When RhTe5 (space group Cmmm) (at 1.5 GPa) is calculated with HSE, the density of states within about 0.2 eV of the Fermi level is 0.440 states/eV per atom.
When ScHfMo4 (space group F-43m) (at 5 GPa) is calculated with HSE, the volume is 17.4 Å³/atom.
We ran GGA-PBEsol on MgSi2O5 (space group Cmcm) and found that its bulk modulus is 173 GPa.
When InLaTe$_{2}$ (space group R3m, #160) (+1% uniaxial strain along [11-20]) is calculated with SCAN0, the calculated band gap is 1.77 eV.
When Cu$_{2}$Cd$_{2}$Ca$_{3}$As$_{4}$ (space group P$\bar{3}$m1, #164) is calculated with PET-OMAD-S (machine-learned potential), the lowest optical phonon at the zone centre (negative if imaginary) is 48.28 cm⁻¹.
We ran BLYP on AlInB$_{2}$SbP$_{3}$ (space group Pmm2, #25) (remark: doubtful: it includes the strain energy of another functional's geometry) and found that its formation energy is 0.01 eV/atom.
When Cu$_{2}$Sc$_{3}$Mg$_{3}$ (space group P$\bar{6}$2m, #189) is calculated with r²SCAN, the density of states within about 0.2 eV of the Fermi level is 0.885 states/eV per atom.
When InBiSb$_{2}$S$_{6}$ (space group Cm, #8) (at 4 GPa) is calculated with r2SCAN+D3(BJ), the volume is 22.4 Å³/atom.
When Zr2AlC MAX phase (space group P63/mmc) is calculated with rMS-RPBEl, the density of states within about 0.2 eV of the Fermi level is 0.310 states/eV per atom.
We ran r²SCAN on ordered In$_{0.75}$Al$_{0.25}$As$_{0.5}$Sb$_{0.5}$ (space group P3m1, #156) and found that its lattice constant a is 4.390 Å, its lattice constant c is 14.52 Å, its density is 5.242 g/cm³, its mean distance to the nearest neighbour is 2.648 Å, its shortest distance from As to its first shell of neighbours is 2.471 Å and its longest distance from As to its first shell of neighbours is 2.676 Å.
When PtCaGeSi$_{2}$ (space group Fmm2, #42) is calculated with r2SCAN-L, the volume is 18.6 Å³/atom.
We ran PET-OMat-S (machine-learned potential) on ordered In$_{0.75}$Ga$_{0.25}$N (space group R$\bar{3}$m, #166) and found that its formation energy is 0.22 eV/atom.
When RhMo$_{3}$ (space group Immm, #71) is calculated with MACE-MPA-0 (machine-learned potential), the formation energy is 0.09 eV/atom.
When Mg4LaY (space group F-43m) (-3% biaxial strain in the (110) plane) is calculated with GGA-PBEsol, the lowest optical phonon at the zone centre (negative if imaginary) is 67.99 cm⁻¹.
We ran GGA-PBEsol on calcium dioxide (space group C2/c, #15) and found that its calculated band gap is 3.02 eV.
When GaAgHf (space group P$\bar{6}$m2, #187) (on the lattice of HfPdGa) is calculated with GGA-PBEsol (remark: without LO-TO splitting), the highest zone-center phonon frequency is 243 cm-1.
We ran r2SCAN+rVV10 on Bi3AsSe3Te3 (space group R3m) and found that its calculated smallest direct gap is 0.622 eV.
When TlLaSe$_{2}$ (space group P6$_{3}$/mmc, #194) is calculated with GGA-PBEsol, the bulk modulus is 40 GPa.
When boron monophosphide (space group P$\bar{6}$m2, #187) is calculated with LDA, the lowest optical phonon at the zone centre (negative if imaginary) is 40.93 cm⁻¹.
We ran HSE on LiICl$_{2}$ (space group P6$_{3}$/mmc, #194) and found that its volume is 27.7 Å³/atom.
When AuTi$_{2}$B$_{2}$ (space group Cmmm, #65) is calculated with PET-OMAD-S (machine-learned potential), the formation energy is -0.82 eV/atom.
We ran HISS+SOC on W$_{2}$PtCoP$_{4}$ (space group P$\bar{3}$m1, #164) (on the lattice of CoNiW2P4) and found that its density of states within about 0.2 eV of the Fermi level is 0.198 states/eV per atom.
When PdSiS$_{3}$ (space group C2/m, #12) (-0.75% uniaxial strain along [010]) is calculated with r2SCAN+rVV10, the energy relative to the unstrained cell is 0.536 meV/atom and the uniaxial stress, positive in tension is -1.104 GPa.
We ran AM05 on BiInSr$_{2}$O$_{6}$ (space group C2/m, #12) (remark: doubtful) and found that its hole mass (harmonic mean over directions) is 1.923 m_e.
When Ga$_{2}$AgLiSe$_{3}$Te (space group P1, #1) (on the lattice of LiAgAl2Se3Te) is calculated with LDA, the calculated band gap is 1.06 eV.
We ran AK13 on Ba5Bi2OSe (space group P4/mmm) and found that its mean electronic relative permittivity is 7.052 and its long-wavelength refractive index (mean over directions) is 2.656.
When Ag$_{2}$BaGeSSe$_{3}$ (space group P1, #1) (+1% uniaxial strain along [100]) is calculated with GW (G0W0@r2SCAN), the calculated band gap is 1.30 eV.
When Ta2GaC (space group R3m) is calculated with r²SCAN, the lowest optical phonon at the zone centre (negative if imaginary) is 110.7 cm⁻¹.
When Ga$_{2}$Re$_{2}$YC (space group P4/mmm, #123) is calculated with r²SCAN, the formation energy is -0.34 eV/atom.
When Be$_{2}$TeO (space group Cmmm, #65) is calculated with LDA, the median energy of the optical transitions is 5.492 eV.
Experiment gives MnCN2 (R-3m) a band gap of 3.4 eV (powder, 295 K, N K-edge X-ray emission and absorption). We ran HSE on manganese(II) carbodiimide (space group P$\bar{6}$m2, #187) and found that its calculated band gap is 2.66 eV.
When BeCd2Zn2Te5 (space group Imm2) is calculated with HSE, the calculated band gap is 2.08 eV.